Ge3Si (No. 156), +0.75% equibiaxial strain in (0001); PET-OMat-S (machine-learned potential); strain-induced change in total energy: 1.263 meV/atom; mean in-plane stress σ_∥ (positive = tensile): 1.163 GPa
Sr2BiNbO6 (P4/mmm); PBEsol; E_form: -2.37 eV/atom
rutile-type zirconium(IV) oxide, +2.4% equibiaxial strain in (001); LDA; calculated electronic band gap: 3.44 eV; vs experiment: unstrained ZrO2 (phase not stated): band gap = 5.8 eV (indirect)
Ru2CoNiSi8 (R3m); PET-OMat-S (machine-learned potential); Voigt–Reuss–Hill shear modulus: 38.54 GPa; polycrystalline Young's modulus (Hill): 106.8 GPa; c11: 195.6 GPa; c12: 129.1 GPa; c13: 129.9 GPa; c33: 245.9 GPa
Mo4SSe6Te (No. 6), +4.5% strain along the [010] axis, no transverse cell relaxation; HSE06@PBE; calculated minimum vertical band gap: 1.536 eV
stishovite (silicon(IV) oxide), uniaxially strained by +3% along [100]; GW (G0W0 from PBE); calculated electronic band gap: 7.77 eV; vs experiment: unstrained SiO2 (P42/mnm): optical gap = 8.75 eV (single crystal, 290 K, optical absorption threshold)
Cd2SiO4 (Pbam); MACE-MPA-0 (machine-learned potential); average volume per atom: 11.2 Å^3/atom
Sc2GaAlO6 (No. 187); GW (G0W0 from PBE); calculated electronic band gap: 5.14 eV
PbZrCl6 (No. 51); rVV10; E_form: -1.47 eV/atom
rhombohedral tetraaluminium tricarbide (No. 166), (0001)-plane biaxial strain: +1.6%, cell clamped out of plane; PW91; calculated electronic band gap: 1.38 eV; vs experiment: unstrained Al4C3 (R-3m): band gap = 2.0 eV (approximate value)
MgZnSe2 (No. 156), ordered, space group P3m1, 25% unlike pairs; MACE-MPA-0+D3(BJ) (machine-learned potential); average volume per atom: 24.5 Å^3/atom
Sc3In3GaN7 (No. 160); PBEsol; average electron effective mass: 0.32 m₀
MnFePd3Ni3 (No. 47); r2SCAN; magnetic moment: 1.30 μB/atom
BaSr2Sn3O6 (No. 5), -2.4% equibiaxial strain in (001); HSE03; calculated electronic band gap: 0.56 eV
L10 PtPd (P4/mmm), -0.75% biaxial strain in the (001) plane; EAM (force field); strain-induced change in total energy: 1.135 meV/atom; mean in-plane stress σ_∥ (positive = tensile): -1.641 GPa
Cd4Se3Te (No. 8), +1.12% [010]/[100] shear strain; HSE06@PBE; calculated electronic band gap: 1.04 eV